First-principles data

formula, space group, system, observed, method, remark, result
Sb2Se3, P-3m1, -, "Sb2Se3 (Pnma): formation enthalpy = -128 kJ/mol, or -0.265 eV per atom (at 298.15 K, by direct synthesis calorimetry)", r2SCAN+D3(BJ), -, formation energy -0.27 eV/atom
Al₂InGa₄N₇, R3m, -, -, DFT-PBEsol, -, calculated smallest direct gap 1.584 eV
Hg₃Cd₃Se₂Te₂S₂, Cm, -, -, PET-OMAD-S (machine-learned potential), -, volume 29.1 Å³/atom
In3Al2NSb4, R3m, -, -, PET-OMat-S (machine-learned potential), -, bulk modulus 44 GPa
AgCuF6, R-3, "+2.4% biaxial strain in the (11-20) plane, other dimensions held", -, DFT-r2SCAN, -, "largest spin moment on one atom 1.048 μB; mean in-plane stress, positive in tension 2.402 GPa"
WZ InP, -, -, "InP (zinc blende (B3), F-43m): highest zone-centre phonon = 306.9 cm⁻¹ (confocal micro-Raman)", DFT-r2SCAN, without LO-TO splitting, highest zone-center phonon frequency 332 cm-1
ZnWO4, P2/c, +2% uniaxial strain along [010], -, DFT-PBEsol, -, "energy relative to the unstrained cell 1.787 meV/atom; uniaxial stress, positive in tension 2.561 GPa"
Pd₅Ge₂Si₃, P4/mmm, with the lattice vectors of Ru₅Ge₂Si₃, -, rev-vdW-DF2, -, density of states within about 0.2 eV of the Fermi level 0.310 states/eV per atom
W₃Nb, Immm, 2 GPa, -, DFT-PBEsol, -, density of states within about 0.2 eV of the Fermi level 0.391 states/eV per atom; mean Fermi velocity 7.884 10⁵ m/s
GaInLi₂Se₄, I4̄, "under uniaxial strain of +3% in the [001] direction, other dimensions fixed", -, rev-vdW-DF2, -, "energy relative to the unstrained cell 3.375 meV/atom; uniaxial stress, positive in tension 1.455 GPa"
orthorhombic SiS₂, -, -, "highest zone-centre phonon = 630 cm⁻¹ (bulk chain structure of edge-sharing tetrahedra, Raman)", HSE06+D3, without LO-TO splitting, highest zone-center phonon frequency 637 cm-1
Al₂Pt₅La, I4/mmm, -, -, PET-OMat-S (machine-learned potential), without LO-TO splitting, highest zone-center phonon frequency 331 cm-1
ZrTi₂C₃, Immm, -, -, DFT-PBEsol, -, "density of states within about 0.2 eV of the Fermi level 0.154 states/eV per atom; Drude plasma energy (mean over directions) 3.304 eV; resistivity times mean free path, ρλ (mean over directions) 27.68 10⁻¹⁶ Ω m²"
BiRbK₂F₆, R3, "(112̄0) biaxial strain, ε∥ = +3%, ε⊥ = 0", -, DFT-r2SCAN, without LO-TO splitting, highest zone-center phonon frequency 415 cm-1
CaSr₂O₃, P3̄m1, ε_biax = -0.5% in the (0001) plane, -, DFT-PBEsol, -, volume 15.7 Å³/atom
Tl₂MoNaF₆, Fm3̄m, ε_biax = +2% in the (111) plane, -, LDA (VWN), -, largest spin moment on one atom 1.937 μB
LaV2CoIr, Cmcm, -, -, MACE-MPA-0 (machine-learned potential), doubtful: it relaxed to a cell whose proportions differ from the given one's by over 8%, shear modulus (Hill average) 33.04 GPa; Young's modulus (Hill average) 89.49 GPa; Poisson's ratio (Hill average) 0.354; longitudinal speed of sound in a polycrystal 3.995 km/s; transverse speed of sound in a polycrystal 1.897 km/s; elastic Debye temperature 243.3 K
Cu₂PdNi₅, I4/mmm, -, -, EAM (force field), -, bulk modulus 152 GPa
Cu₂SrBaP₂, P3̄m1, -, -, DFT-PBEsol, -, lowest optical phonon at the zone centre (negative if imaginary) 83.49 cm⁻¹
LuKO₂, P6₃/mmc, -, -, optPBE-vdW, -, elastic constant C13 36.99 GPa; elastic constant C33 166.0 GPa; elastic constant C44 34.59 GPa; Poisson's ratio (Hill average) 0.252; longitudinal speed of sound in a polycrystal 5.010 km/s; transverse speed of sound in a polycrystal 2.886 km/s
Nb2HfC3, Immm, -, -, DFT-r2SCAN, -, volume 11.6 Å³/atom
Rb₃CsTeHI, Imm2, +3% shear deformation between [100] and [010], -, DFT-PBEsol, -, lowest optical phonon at the zone centre (negative if imaginary) 28.27 cm⁻¹; mean electronic relative permittivity 3.574; long-wavelength refractive index (mean over directions) 1.890
TiCrSi₃C₅, P3m1, ε_biax = -0.5% in the (0001) plane, -, r2SCAN+rVV10, -, "largest spin moment on one atom 1.793 μB; energy relative to the unstrained cell 0.820 meV/atom; mean in-plane stress, positive in tension -2.389 GPa"
Al₂GaP₃, P3m1, 4 GPa, -, HSE06+BSE, -, refractive index at 589 nm with excitons 3.215